GGA-PBEsol run on cubic boron nitride, [111] axis strained uniaxially by -1.5% finished: cell volume per atom = 5.8 Å³/atom; vs experimental value: unstrained BN (F-43m): volume 5.91 Å³/atom (diffraction)
GGA-PBEsol run on Sc2NbZn [P4/mmm], -1.2% biaxial strain in the (100) plane finished: lowest optical phonon frequency at Γ (imaginary shown as negative) = 119.3 cm^-1
rev-vdW-DF2 run on CdPbSSe [P-6m2, No. 187] finished: ΔEf = -0.57 eV/atom
r²SCAN run on FePt2Zn [P4/mmm] finished: a-axis length = 2.799 angstrom, unit-cell parameter c = 7.168 angstrom, calculated density = 15.12 g/cm3, mean nearest-neighbour (NN) spacing = 2.668 angstrom
revPBE0 run on BeCdHgTe3 [Imm2, No. 44], lattice fixed to that of BeHgZnTe3 finished: theoretical minimum direct band gap = 2.262 eV
r²SCAN run on Al5PSb4 [I-4, No. 82] finished: cell volume per atom = 27.4 Å³/atom
GGA-PBEsol run on Ba2SrAs2 [P-3m1], -0.75% biaxial strain in the (0001) plane (remark: without LO-TO splitting) finished: highest Γ-point phonon frequency = 147 cm^-1
r²SCAN run on LiO4TlZn3 [Cm, No. 8] finished: first-shell ⟨d⟩ at the Zn site = 2.045 angstrom